Simulation summary

formula	symmetry	case	measured	functional	remark	highest phonon wavenumber at q = 0 (without LO–TO splitting) [1/cm]
rock-salt VC	Fm-3m	-	-	rev-vdW-DF2	without LO-TO splitting	554
YLuSi2O7	C2, no. 5	-	-	MACE-MPA-0 (machine-learned potential)	without LO-TO splitting	1039
corundum-type Ga2O3	-	-	Ga2O3 (corundum, R-3c): highest zone-centre phonon = 686.7 cm⁻¹ (film, Raman scattering)	PET-OMat-S (machine-learned potential)	without LO-TO splitting	643
GaHfAs2F	P-6m2, no. 187	-	-	PET-MAD-S 1.6 (machine-learned potential)	without LO-TO splitting	298
Ge	I4/mmm, no. 139	-	Ge (diamond, Fd-3m): highest zone-centre phonon = 300.7 cm⁻¹ (single crystal, 298 K, Raman scattering)	SevenNet-0 (machine-learned potential)	without LO-TO splitting	228
FeNi	Pm-3m	on the lattice of FePd	-	EAM (force field)	without LO-TO splitting	200
WMo	Cmmm	+2.4% biaxial strain in the (100) plane	-	DFT (PBEsol)	without LO-TO splitting	223
Li2O	Pn-3m	-	Li2O (antifluorite, Fm-3m): highest zone-centre phonon = 520 cm⁻¹ (powder, Raman spectroscopy)	vdW-DF-C09	without LO-TO splitting	734
InBNP	P3m1, no. 156	8 GPa	-	PET-OMat-S (machine-learned potential)	without LO-TO splitting	971
Sr2PdO3	Immm	-1.5% biaxial strain in the (100) plane	-	r2SCAN meta-GGA	without LO-TO splitting	692
Al4P3As	I-42m	+1% biaxial strain in the (001) plane	-	DFT (PBEsol)	without LO-TO splitting	423
W2TeO9	Cmmm, no. 65	-	-	PET-OMat-S (machine-learned potential)	without LO-TO splitting	944
GeBiSbSe4	I-4m2	-	-	DFT (PBE)	without LO-TO splitting	130
Pt6ZnIn	P4/mmm, no. 123	-	-	MACE-MPA-0 (machine-learned potential)	without LO-TO splitting	174
ordered In0.5Al0.5P	P-4m2, no. 115	+2.4% uniaxial strain parallel to [001]	-	DFT (PBEsol)	without LO-TO splitting	407
ordered Ge0.625Si0.375	P3m1, no. 156	+3.6% uniaxial strain parallel to [1-100]	-	Tersoff (force field)	without LO-TO splitting	490